Computed values

Calculations on M-yttrium orthotantalate [C2/c] (uniaxial strain ε = +3% along [100]) with PBEsol yield an average volume per atom of 12.2 Å³ per atom. In the lab, unstrained YTaO4 (P2/c) shows a volume of 12.21 Å³/atom (diffraction).

With HISS, we obtain for ZrTiNi4Si4 [Cmmm] an average volume per atom of 12.9 Å³ per atom.

With PBEsol, we obtain for MgSiO3 [C2/m] an average volume per atom of 10.0 Å³ per atom. Measurements on MgSiO3 (Pbca) find a volume of 10.42 Å³/atom (diffraction).

With MACE-MPA-0 (machine-learned potential), we obtain for AuRhS2 [R-3m] an average volume per atom of 19.7 Å³ per atom.

Calculations on Sc2InGaN4 [R3m] with PET-OMat-S (machine-learned potential) yield an average volume per atom of 11.5 Å³ per atom.

Calculations on RbCN [Pmmn] with AM05 yield an average volume per atom of 27.1 Å³ per atom.

Calculations on Ti6N [P-31m] with GFN1-xTB (tight binding) yield an average volume per atom of 15.6 Å³ per atom.

Calculations on Mo2N (dimolybdenum nitride) [R-3m] with TPSS yield an average volume per atom of 12.0 Å³ per atom. Experimentally, Mo2N (I41/amd) has a volume of 11.76 Å³/atom (diffraction).

With PBEsol+D3(BJ), we obtain for CO2 (carbon dioxide) [P42/mnm] an average volume per atom of 13.3 Å³ per atom. In experiments on CO2 (Pa-3), the volume is 14.82 Å³/atom (150 K, diffraction).

Calculations on Ni4SnSiO8 [F-43m] (at 2 GPa) with rigid-ion Morse (force field) yield an average volume per atom of 10.4 Å³ per atom.

With rigid-ion Morse (force field), we obtain for orthorhombic calcium titanium oxide an average volume per atom of 11.2 Å³ per atom. In the lab, it shows a volume of 11.18 Å³/atom (diffraction).

With optB88-vdW, we obtain for TiNbP2 [P-3m1] an average volume per atom of 16.1 Å³ per atom.

Calculations on Cu4MnSe4 [I-42m] with r2SCAN yield an average volume per atom of 19.4 Å³ per atom.

Calculations on K2AuBr2Cl2 [Cmmm] (under biaxial strain of -1.5% in the (001) plane) with r2SCAN yield an average volume per atom of 30.9 Å³ per atom.

Calculations on Na2YSbO4 [P2/m] with vdW-DF2 yield an average volume per atom of 14.9 Å³ per atom.

Calculations on HfPd2Au [Fmmm] with vdW-DF2 yield an average volume per atom of 18.3 Å³ per atom.

Calculations on Ag2Pd2Ni [P2/m] with SevenNet-0 (machine-learned potential) yield an average volume per atom of 15.5 Å³ per atom.

Calculations on 3C-germanium carbide with GFN1-xTB (tight binding) yield an average volume per atom of 12.4 Å³ per atom.

With PBEsol, we obtain for SnSiGe2 [Pmm2] (at p = 4.5 GPa) an average volume per atom of 23.4 Å³ per atom.

With r2SCAN, we obtain for chalcopyrite ZnGeSb2 an average volume per atom of 28.5 Å³ per atom.

Calculations on CuAlTe2 [R3m] (+4.5% uniaxial strain along [1-100]) with PBEsol yield an average volume per atom of 27.3 Å³ per atom.

Calculations on Sn2SiGe3 [Cm] with LDA yield an average volume per atom of 24.8 Å³ per atom.

With vdW-DF3-opt2, we obtain for SiC2N4 [Pn-3m] an average volume per atom of 21.3 Å³ per atom.

Calculations on TiCoAl5 [P4/mmm] with LDA yield an average volume per atom of 14.6 Å³ per atom.

With HSEsol, we obtain for Tl2MgF4 [I4/mmm] an average volume per atom of 16.1 Å³ per atom.

Calculations on Hg4ZnSe2Te3 [R3m] (under biaxial strain of -2% in the (11-20) plane) with Stillinger-Weber (force field) yield an average volume per atom of 29.5 Å³ per atom.

With PBEsol, we obtain for CaAgGaSe2S [P1] an average volume per atom of 23.7 Å³ per atom.

Calculations on Ta4Nb2C5N [Cm] with PBEsol yield an average volume per atom of 11.2 Å³ per atom.

With r2SCAN+SOC, we obtain for In4GaP4As [I-4m2] (at p = 1 GPa) an average volume per atom of 24.7 Å³ per atom.

With revTPSS, we obtain for Co2NiAl [P4/mmm] (at p = 12 GPa) an average volume per atom of 10.5 Å³ per atom.

Calculations on Cr3PtN [Pm-3m] with r2SCAN yield an average volume per atom of 11.0 Å³ per atom.

Calculations on LaRh2B2P [I4/mmm] with r2SCAN-L yield an average volume per atom of 15.2 Å³ per atom.